Computed values

crystal	symmetry	theory	remark	top zone-centre optical mode [cm-1]	lab value
CuInGeS4	I-4, No. 82	r2SCAN+rVV10	without LO-TO splitting	376	-
RbBr5	P6_3/mmc, No. 194	r2SCAN+rVV10	without LO-TO splitting	262	-
Ag5Au3S4	R-3m, No. 166	DFT (r2SCAN)	without LO-TO splitting	367	-
K4ZnP2	R-3m	r2SCAN+rVV10	without LO-TO splitting	422	highest zone-centre phonon 415 cm⁻¹ (powder, far-infrared absorption)
CsBi2ClF6	Cmcm, No. 63	r2SCAN+rVV10	without LO-TO splitting	495	-
cubic sodium magnesium fluoride	-	hybrid DFT (HSE06)	without LO-TO splitting	534	-
PbMg2F6	P-31m, No. 162	r2SCAN+rVV10	without LO-TO splitting	472	-
Ca2HfZrN4	R-3m, No. 166	DFT (r2SCAN)	without LO-TO splitting	642	-
SrZrO3	P4mm	DFT (r2SCAN)	without LO-TO splitting	564	-
Pb3TiO6	Pm, No. 6	DFT (r2SCAN)	without LO-TO splitting	867	-
Li4Sr3Ge2N6	C2/m	DFT (r2SCAN)	without LO-TO splitting	750	-
HfZr2N4	R-3m, No. 166	r2SCAN+rVV10	without LO-TO splitting	697	-